r²SCAN+SOC predicts that PtB3 [P-6m2] has a volume per atom of 8.9 Å^3/atom.

DFT (PBEsol) predicts that tetragonal Ta3W2Mo [#123] has an elastic constant C33 of 393.2 GPa, an elastic constant C44 of 65.34 GPa, a VRH Poisson's ratio of 0.362, an aggregate compressional wave velocity V_P of 4.619 km s⁻¹, a transverse sound velocity v_t of the polycrystalline aggregate of 2.148 km s⁻¹ and a Debye temperature derived from elastic moduli of 283.1 K.

DFT (PBEsol) predicts that monoclinic Ag2ZnSiO4 [#7] (biaxially strained by +3% in the (001) plane, cell otherwise fixed) has a strain energy of 15.68 meV atom⁻¹ and a mean biaxial stress (tension positive) of 6.183 GPa.

TM predicts that orthorhombic CdPtSn2O6 [#65] (uniaxial strain ∥ [001]: +1.5%) has an electronic DOS in a window of about ±0.2 eV centered on the Fermi energy of 0.076 states/eV per atom, a strain energy of 1.679 meV atom⁻¹ and an axial stress under uniaxial loading (tensile positive) of 3.132 GPa.

vdW-DF3-opt2 predicts that BaSi2 [P4332] (+1% uniaxial strain along [001]) (remark: without LO-TO splitting) has a highest Γ-point phonon frequency of 354 cm-1. Measurements on BaSi2 (orthorhombic, Pnma) find a highest zone-centre phonon of 486 cm⁻¹ (film, Raman microscopy).

DFT (PBEsol) predicts that NbRhPtAg [I-4m2] has a compression modulus of 238 GPa.

mBEEF predicts that cubic La2CuGe [#225] has an enthalpy of formation of -0.49 eV/atom.

HSE06 hybrid DFT gives orthorhombic LaZn4In [#65] a calculated band gap of 0.00 eV.

rev-vdW-DF2 predicts that half-Heusler ScRhTe (+2.25% (001) biaxial strain) has a strain energy of 10.86 meV atom⁻¹ and a mean biaxial stress (tension positive) of 3.601 GPa.

PET-OMat-S (machine-learned potential) gives La2NiSn [R3m] a softest optical mode frequency at q = 0 (negative if unstable) of 83.12 cm-1.

DFT (PBEsol) predicts that trigonal Sn3Ge8Pb [#156] has a softest optical mode frequency at q = 0 (negative if unstable) of 24.46 cm-1.

DFT-LDA gives monoclinic Au2HgSnS3Te [#8] (remark: doubtful: it includes the strain energy of another functional's geometry) an enthalpy of formation of -0.10 eV/atom.

r²SCAN+D3(BJ) predicts that Si3GeS8 [P1] has a volume per atom of 23.2 Å^3/atom.

r2SCAN meta-GGA predicts that monoclinic MgZn2STeSe [#5] has an enthalpy of formation of -0.97 eV/atom.

PET-OMAD-S (machine-learned potential) gives AgCuAl2Te4 [I-42m] an enthalpy of formation of -0.26 eV/atom.

r²SCAN+SOC gives trigonal Sb2Al2N3P [#156] an electronic DOS in a window of about ±0.2 eV centered on the Fermi energy of 0.328 states/eV per atom.

PET-OMAD-S (machine-learned potential) gives rhombohedral Hf2WGa3 [#166] (remark: without LO-TO splitting) a highest Γ-point phonon frequency of 313 cm-1.

HSE06 hybrid DFT gives MnCu4In [F-43m] an electronic DOS in a window of about ±0.2 eV centered on the Fermi energy of 0.307 states/eV per atom, a spin polarization P close to the Fermi level of 17.80 % and a highest spin magnetic moment among all atomic sites of 4.580 Bohr magnetons. Experimentally, MnCu4In (P63mc) has an ordered moment of 4.5 μB (for Mn, at 22 K, by neutron diffraction).

optPBE-vdW gives trigonal Ta2SiGe3 [#156] a volume per atom of 23.8 Å^3/atom.

DFT (PBEsol) predicts that cubic MgAgSn [#216] has a Debye temperature derived from elastic moduli of 234.9 K.

DFT (PBEsol) gives cubic ScHgZnAl [#216] (in the unit cell of ScAgZnAl) an electronic DOS in a window of about ±0.2 eV centered on the Fermi energy of 0.274 states/eV per atom and an average Fermi velocity of 4.724 10⁵ m/s.

r2SCAN meta-GGA gives orthorhombic La3SnN [#44] an electronic DOS in a window of about ±0.2 eV centered on the Fermi energy of 0.617 states/eV per atom.

RS-DDH predicts that NiRe2O8 [P-3m1] (+2% biaxial strain in the (0001) plane) has a total magnetic moment per atom of 0.18 Bohr magnetons per atom.

SCAN predicts that hexagonal Ti4InSnC2 [#187] has an enthalpy of formation of -0.85 eV/atom.